Task: estimate the r2SCAN result for CuNbO3 (C2/m) (+1.5% uniaxial strain along [001]).
Answer: calculated direct band gap 1.332 eV
Experiment gives unstrained CuNbO3 (C2/m) a smallest direct gap of 2.09 eV (powder, diffuse reflectance).

Q: What does r2SCAN give for ilmenite-type ZnGeO3 (R-3) (+1.5% shear strain between [0001] and [1-100])?
A: The calculated direct band gap is 3.272 eV.